cubic Ti3Sb (Pm-3n, No. 223), -0.8% uniaxial strain along [001] by SevenNet-0 (machine-learned potential) -> volume 17.8 Å^3/atom; vs lab value: unstrained Ti3Sb (Pm-3n): volume = 17.76 Å³/atom (diffraction)
rhombohedral Pb4Sn3Se7 (R-3m, No. 166), R-3m order with 14% unlike pairs by DFT (LDA) -> volume 26.7 Å^3/atom
Fe2Co3Ni3 (P-4m2), -2% biaxial strain in the (001) plane by PET-OMat-S (machine-learned potential) -> volume 10.8 Å^3/atom
hexagonal AsI3 (P63, No. 173) by r2SCAN+D3(BJ) -> volume 41.1 Å^3/atom; vs lab value: AsI3 (R-3): volume = 40.19 Å³/atom (diffraction)
Pb2HfZrO6 (P4mm), +2% biaxial strain in the (100) plane by DFT-PBEsol -> volume 14.6 Å^3/atom
hexagonal AlZn (P-6m2, No. 187) by r2SCAN+D3(BJ) -> volume 15.1 Å^3/atom
orthorhombic MoAg (Cmmm, No. 65), -0.8% biaxial strain in the (100) plane by DFT (r2SCAN) -> volume 16.1 Å^3/atom
ScPb2NbO6 (Amm2) by PET-OMAD-S (machine-learned potential) -> volume 13.7 Å^3/atom
rhombohedral GaAl7P8 (R3m, No. 160) by PET-MAD-S 1.6 (machine-learned potential) -> volume 20.5 Å^3/atom
monoclinic Cd3SSe2 (Cm, No. 8) by DFT-PBEsol -> volume 27.1 Å^3/atom
half-Heusler ScPdSb (F-43m, No. 216), +1.5% biaxial strain in the (110) plane by DFT-PBE -> volume 22.3 Å^3/atom
cubic Nb4CN3 (Pm-3m, No. 221) by DFT (r2SCAN) -> volume 10.9 Å^3/atom
tetragonal V2MnRu (P4/mmm, No. 123) by vdW-DF-cx -> volume 12.4 Å^3/atom
cubic GeHfO3 (Pm-3m, No. 221), at 3 GPa by DFT-PBEsol -> volume 13.1 Å^3/atom
tetragonal CdSn2ZnO4 (I4mm, No. 107) by PBE+D3 -> volume 17.8 Å^3/atom
monoclinic HgMg7Te8 (Pm, No. 6) by RPBE -> volume 36.4 Å^3/atom
tetragonal Sr2PbTiO6 (P4mm, No. 99) by PET-OMat-S (machine-learned potential) -> volume 15.2 Å^3/atom
orthorhombic GeSi7 (Amm2, No. 38) by DFT (LDA) -> volume 19.8 Å^3/atom
rhombohedral GaSb3Se4Te2 (R3m, No. 160) by PBE+D3(BJ) -> volume 26.5 Å^3/atom
orthorhombic AuAsSn2O6 (Pmm2, No. 25) by DFT-PBE -> volume 13.7 Å^3/atom
rocksalt MgO, +0.75% uniaxial strain along [110] by PBE+D3(BJ) -> volume 9.4 Å^3/atom; vs lab value: unstrained MgO (Fm-3m): volume = 9.34 Å³/atom (300 K, diffraction)
orthorhombic InGaAl3P5 (Imm2, No. 44) by GFN1-xTB (tight binding) -> volume 22.5 Å^3/atom
monoclinic TaSnPt2Te8 (P2/m, No. 10) by AM05 -> volume 27.6 Å^3/atom
monoclinic CdHg2Se3 (C2, No. 5) by DFT-PBEsol -> volume 25.4 Å^3/atom
trigonal Na6S5O (P3, No. 143), +2% uniaxial strain along [1-100] by DFT-PBEsol -> volume 21.7 Å^3/atom
monoclinic Ag2In2Sb (Cm, No. 8) by DFT-PBEsol -> volume 21.8 Å^3/atom
B-Nb2O5 (C2/c) by MACE-MPA-0 (machine-learned potential) -> volume 12.8 Å^3/atom; vs lab value: volume = 11.91 Å³/atom (diffraction)
tetragonal TiWRu2 (P4/mmm, No. 123) by DFT-PBE -> volume 14.8 Å^3/atom
KInF4 (I4/mcm) by SevenNet-0 (machine-learned potential) (remark: doubtful) -> volume 14.7 Å^3/atom
rock-salt TaC (Fm-3m) by rSCAN -> volume 11.1 Å^3/atom; vs lab value: volume = 11.04 Å³/atom (diffraction)
hexagonal TeP2 (P63/mmc, No. 194) by SCAN -> volume 25.4 Å^3/atom
monoclinic TaNbS5 (Pm, No. 6) by DFT-PBE -> volume 24.7 Å^3/atom